DFT results

According to the study of a defect (r2SCAN, against HSE06's band edges), a N atom occupying an O lattice site (N_O) in La2Pd2O5 (P4_2/m) has a defect formation energy (DFE) with E_F at the center of the band gap, under defect-favoring growth conditions of 3.02 eV.
At the r2SCAN meta-GGA level, Bi4Si3Se12 (I-43d) shows a bulk modulus B_0 of 19 GPa.
At the r2SCAN, quasi-harmonic to first order level, LaRuOsSi2 (I-4m2) shows a direction-averaged linear expansion coefficient α_L(300 K) computed with the r2SCAN functional of 7.1 10⁻⁶/K, a linear thermal expansivity α averaged from 300 K to 1000 K using the r2SCAN meta-GGA of 7.6 10⁻⁶/K, an average Grüneisen parameter at room temperature (r2SCAN) of 1.28, a constant-volume thermal pressure coefficient at room temperature from the r2SCAN functional of 2.67 MPa/K, an axial thermal expansivity along a at room temperature from r²SCAN of 4.7 10⁻⁶/K and a coefficient of thermal expansion α_b in the b direction at room temperature calculated with r2SCAN of 4.7 10⁻⁶/K.
According to a Pourbaix diagram (r2SCAN+rVV10, with tabulated energies of ions and oxides), MgCO3 (Pnma) (pH: 7) has a thermodynamic driving force for aqueous decomposition at pH 7 and a potential of 1.23 V of 0.11 eV atom⁻¹, a fraction of non-O, non-H atoms dissolved or released as gas at pH 7 and 1.23 V of 100 % and a Pilling–Bedworth ratio for the O-containing solids formed at pH 7 and 1.23 V of 0.0.
According to HSE06 hybrid DFT, ordered Sb2Te0.5Se2.5 (Pmn2_1) has a calculated direct band gap of 1.20 eV and a calculated E_g^SOC of 0.96 eV.
According to HSE06 hybrid DFT, Ga2AlS4 (R-3m) has a calculated band gap of 2.44 eV.
According to r2SCAN+rVV10, the (210) surface of KMoO3 (Pm-3m) has an E_surf of 1.39 J m-2.
According to r2SCAN meta-GGA, PtSiS (Pca21) has a ΔE_f of -0.83 eV atom⁻¹.
According to r2SCANh, Ag7RhP8N16 (P2) (remark: the magnetic order is undecided) has a largest site-resolved magnetic moment of 1.43 μ_B, a magnetization of 0.00 T and an energy gain of the FM state over the most stable alternative spin configuration of -1 meV per magnetic atom.
According to r2SCAN meta-GGA, Cs2NaGdHF5 (I4mm) (remark: the magnetic order is undecided) has a largest site-resolved magnetic moment of 6.83 μ_B, a magnetization of 0.43 T and an energy gain of the FM state over the most stable alternative spin configuration of 0.0 meV per magnetic atom.
According to r2SCAN+rVV10, Mg6GeTe8 (Imm2) has a ΔE_f of -0.74 eV atom⁻¹.
According to r2SCAN meta-GGA, Cs16K2Ti4O17 (P-1) has a mean atomic volume of 25.4 A^3/atom.
According to r2SCAN+rVV10, Tl5Nb3Se6 (P31m) has a D_calc of 8.18 g cm⁻³, a formation energy ΔE_cp relative to the most competing phases of 60 meV/atom, an energy of cohesion of 4.14 eV atom⁻¹ and a density of states at the Fermi energy of 0.30 per eV per atom.
At the DFT (PBEsol) level, a neutral Hf vacancy in Hf2Sb (I4/mmm) (Hf-rich) shows a formation energy of 0.94 eV.
At the r2SCAN meta-GGA level, a Pt5Zn3(1 1 0) slab (Cmmm) shows an E_surf of 1.74 J m-2.
According to r2SCAN meta-GGA, MnFe3Co4 (R-3m) has a D_calc of 8.27 g cm⁻³, a formation energy ΔE_cp relative to the most competing phases of -3 meV/atom, an energy of cohesion of 4.75 eV atom⁻¹ and a density of states at the Fermi energy of 0.17 per eV per atom.
At the r2SCAN meta-GGA level, Bi2Si4O11 (P4_2/m) shows a D_calc of 4.16 g cm⁻³, a formation energy ΔE_cp relative to the most competing phases of 72 meV/atom and an energy of cohesion of 5.68 eV atom⁻¹.
According to r2SCAN meta-GGA, InHf2SbS6 (P-31m) has a D_calc of 4.72 g cm⁻³ and an energy of cohesion of 4.73 eV atom⁻¹.
At the r2SCAN meta-GGA level, the (011) surface of AlRhF6 (P21/c) shows an E_ads of CO (this calculation's functional) of -2.53 eV and a bond length of adsorbed CO of 1.125 Å.
At the r2SCAN meta-GGA level, Al3TiN4 (Pmn2_1) shows a largest site-resolved magnetic moment of 0.62 μ_B, a magnetization of 0.00 T and an energy gain of the FM state over the most stable alternative spin configuration of -7 meV per magnetic atom.
According to r2SCAN+rVV10, In3Si4S3 (P-3m1) has a D_calc of 3.85 g cm⁻³, a formation energy ΔE_cp relative to the most competing phases of 16 meV/atom and an energy of cohesion of 4.05 eV atom⁻¹.
At the r2SCAN meta-GGA level, a Sr6HfO8(1 1 1) slab (Fm-3m) (remark: on (111), C next to Sr, H to O and Sr) shows an E_a(CH4* dissociation, r2SCAN) of 0.41 eV.
At the r2SCAN meta-GGA level, LiMg4Zn2AlTe8 (I-4m2) shows a D_calc of 4.22 g cm⁻³, a formation energy ΔE_cp relative to the most competing phases of 42 meV/atom and an energy of cohesion of 2.91 eV atom⁻¹.
At the r2SCAN meta-GGA level, Zr3Ta6C7 (P-31m) shows a D_calc of 11.57 g cm⁻³, an energy of cohesion of 8.18 eV atom⁻¹ and a density of states at the Fermi energy of 0.40 per eV per atom.
At the r2SCAN+U level, Fe2Mo3O12 (Ia-3d) shows a largest site-resolved magnetic moment of 4.05 μ_B, a magnetization of 0.00 T and an energy gain of the FM state over the most stable alternative spin configuration of -10 meV per magnetic atom. In experiments on Fe2Mo3O12 (P21/c), the ordered moment is 4.34 μB (for Fe, neutron diffraction).
At the HSE06 hybrid DFT level, K2Mg2Te3 (Cmme) shows a calculated direct band gap of 2.97 eV.
At the DD-r2SCANH with spin-orbit coupling level, sulvanite Cu3VS4 (P-43m) shows an E_g^dir − E_g (DD-r2SCANH) of 0.37 eV.
According to r2SCAN meta-GGA, Ag2Al6AsP3S4 (Pm) has a ΔE_f of -0.80 eV atom⁻¹.
According to the study of doping limits (r2SCAN+rVV10, against HSE06's band edges), anti-Ruddlesden-Popper Sr4Sb2O (I4/mmm) has an E_pin(p-type) − E_VBM of -0.39 eV and a depth of the n-type pinning level below the bottom of the conduction band of -0.61 eV.
At the r2SCAN meta-GGA level, the (100) surface of NaSr3LaTi5O15 (I-42m) shows an ionisation energy of 6.48 eV.
At the DFT-LDA level, KCa2Y2ZrSb2Te2Br (P4/nmm) shows a shear modulus of elasticity of 26 GPa and a tensile modulus of 66 GPa.
According to a search for hops corrected in HSE06 (with a learned potential, which alone relaxed some or all structures), Sr3SiO5 (P4/ncc) has a HSE06 3D percolation barrier for interstitial H migration of 1.58 eV.